1. In5GaP5As (#156): r²SCAN0 calculated width of the largest electronic gap close to E_F 1.761 eV, calculated energy gap between occupied and unoccupied states 1.761 eV
2. K3PtH5 (#127): HSE06 calculated width of the largest electronic gap close to E_F 4.193 eV, calculated energy gap between occupied and unoccupied states 4.193 eV
3. SrLaAgS2Te (Cmcm), neutral Te interstitial, 36-atom cell: vdW-DF-C09 calculated width of the largest electronic gap close to E_F 1.101 eV, calculated energy gap between occupied and unoccupied states 1.101 eV
4. ScIn4AlN6 (#5): HSE06 calculated width of the largest electronic gap close to E_F 2.085 eV, calculated energy gap between occupied and unoccupied states 2.085 eV
5. MgCd3S3Se (#8): HSE06 calculated width of the largest electronic gap close to E_F 2.296 eV, calculated energy gap between occupied and unoccupied states 2.296 eV
6. K4MnCl6 (Im-3m), I substituting for Cl, 1 in 18: HSE06 calculated width of the largest electronic gap close to E_F 4.088 eV, calculated energy gap between occupied and unoccupied states 4.088 eV, M_tot per cell 15 μB, largest atomic spin magnetic moment 4.625 μB
7. bismuth trifluoride (#62), neutral vacant fluorine site (3-fold site), simulation box of 32 atoms: HISS calculated width of the largest electronic gap close to E_F 3.359 eV, calculated energy gap between occupied and unoccupied states 1.723 eV, M_tot per cell 1 μB, largest atomic spin magnetic moment 0.184 μB
8. KNaTa2O6 (#38), neutral sodium-on-potassium antisite defect, simulation box of 40 atoms: WC calculated width of the largest electronic gap close to E_F 2.108 eV, calculated energy gap between occupied and unoccupied states 2.108 eV
9. Zn4S2SeTe (#156), neutral vacant sulfur site (site 1 of 4), simulation box of 48 atoms: DD-PBE0 calculated width of the largest electronic gap close to E_F 1.201 eV, calculated energy gap between occupied and unoccupied states 1.201 eV
10. Zr2TiGeO8 (#12): LDA calculated width of the largest electronic gap close to E_F 1.333 eV, calculated energy gap between occupied and unoccupied states 1.333 eV
11. Cd3Zn4SSe6 (#8), antimony on the zinc site (site 3 of 4), 1-in-12 replacement: HSE06 (remark: doubtful: a missing or small moment may come from starting with too little spin, or none) calculated width of the largest electronic gap close to E_F 1.262 eV, calculated energy gap between occupied and unoccupied states 0.000 eV
12. Hf2TiGeO8 (#3), neutral germanium-on-hafnium antisite defect (site 2 of 2), simulation box of 36 atoms: HSE06 calculated width of the largest electronic gap close to E_F 4.679 eV, calculated energy gap between occupied and unoccupied states 4.679 eV
13. strontium orthostannate (#64): HSE06 calculated width of the largest electronic gap close to E_F 4.609 eV, calculated energy gap between occupied and unoccupied states 4.609 eV [measured: optical gap 4.6 eV (roughly, at an unstated temperature, by optical absorption)]
14. Ge8SSe6Te (#1), chlorine on the selenium site (site 3 of 6), 1-in-12 replacement: r2SCAN calculated width of the largest electronic gap close to E_F 0.323 eV, calculated energy gap between occupied and unoccupied states 0.000 eV
15. KNaGdTaO5 (#129), selenium on the oxygen site (6-fold site), 1-in-20 replacement: r²SCAN0 calculated width of the largest electronic gap close to E_F 5.781 eV, calculated energy gap between occupied and unoccupied states 5.781 eV, M_tot per cell 28 μB, largest atomic spin magnetic moment 6.970 μB
16. Ba2CdTeO6 (R-3): r2SCAN calculated width of the largest electronic gap close to E_F 1.933 eV, calculated energy gap between occupied and unoccupied states 1.933 eV [measured: Ba2CdTeO6 (I4/m): band gap 3.3 eV (powder, diffuse reflectance)]
17. hafnium germanate (#88): DSH calculated width of the largest electronic gap close to E_F 7.454 eV, calculated energy gap between occupied and unoccupied states 7.454 eV
18. In5AlP3As3 (P1), N substituting for P (site 3 of 3), 1 in 6: TASK calculated width of the largest electronic gap close to E_F 0.638 eV, calculated energy gap between occupied and unoccupied states 0.638 eV
19. gallium diiodide (#8), bromine on the iodine site (site 3 of 3), 1-in-16 replacement: r²SCAN+rVV10 calculated width of the largest electronic gap close to E_F 2.550 eV, calculated energy gap between occupied and unoccupied states 2.550 eV
20. ordered Ge0.7Si0.3 (#8): GFN1-xTB (tight binding) calculated width of the largest electronic gap close to E_F 0.288 eV, calculated energy gap between occupied and unoccupied states 0.288 eV
21. ordered Sc0.5In0.5N (#15), neutral nitrogen interstitial, simulation box of 32 atoms: DD-r²SCANH (remark: doubtful) calculated width of the largest electronic gap close to E_F 1.074 eV
22. K2H2VOF5 (#15), lead on the vanadium site, 1-in-4 replacement: HSE12s (remark: doubtful) calculated width of the largest electronic gap close to E_F 2.591 eV
23. tetragonal lead titanate: DD-PBE0 calculated width of the largest electronic gap close to E_F 2.862 eV, calculated energy gap between occupied and unoccupied states 2.862 eV
24. Ca2MoN3 (#2): HSE06 calculated width of the largest electronic gap close to E_F 1.862 eV, calculated energy gap between occupied and unoccupied states 1.862 eV
25. MgCdZnSe3 (#156), aluminum on the zinc site (site 2 of 2), 1-in-6 replacement: HSE06 (remark: doubtful) calculated width of the largest electronic gap close to E_F 1.669 eV, M_tot per cell 0.000 μB, largest atomic spin magnetic moment 0.000 μB
26. Gd2S3 (Pnma), As substituting for S (site 3 of 3), 1 in 24: HSE06 calculated width of the largest electronic gap close to E_F 0.720 eV, calculated energy gap between occupied and unoccupied states 0.720 eV, M_tot per cell 113 μB, largest atomic spin magnetic moment 7.069 μB [measured: undoped Gd2S3 (phase not stated): band gap 2.55 eV]
27. hexagonal YGaO3 (P63cm), Au substituting for Ga, 1 in 6: HSE12 calculated width of the largest electronic gap close to E_F 3.836 eV, calculated energy gap between occupied and unoccupied states 3.836 eV
28. ordered GeS1.5Se0.5 (#8), iodine on the selenium site, 16.7% I substitution: DD-PBE0 calculated width of the largest electronic gap close to E_F 1.633 eV, calculated energy gap between occupied and unoccupied states 1.040 eV, M_tot per cell 1 μB, largest atomic spin magnetic moment 0.129 μB
29. BeCdSe2 (#31), magnesium on the beryllium site, 1-in-8 replacement: DD-r²SCANH calculated width of the largest electronic gap close to E_F 2.825 eV, calculated energy gap between occupied and unoccupied states 2.825 eV
30. Mg2Cd2ZnTe5 (#8): DSH calculated width of the largest electronic gap close to E_F 2.332 eV, calculated energy gap between occupied and unoccupied states 2.332 eV
31. orthorhombic antiperovskite Sr3SiO, phosphorus on the oxygen site, 1-in-8 replacement: PBEsol calculated width of the largest electronic gap close to E_F 0.438 eV, calculated energy gap between occupied and unoccupied states 0.000 eV [measured: Sr3SiO (Pnma): optical gap 0.84 eV (from a Tauc plot for a direct gap, at room temperature, by diffuse reflectance, on a pressed powder)]
32. 2H-barium nickelate (#194), beryllium on the nickel site, 1-in-6 replacement: CAM-B3LYP (remark: doubtful) calculated width of the largest electronic gap close to E_F 5.028 eV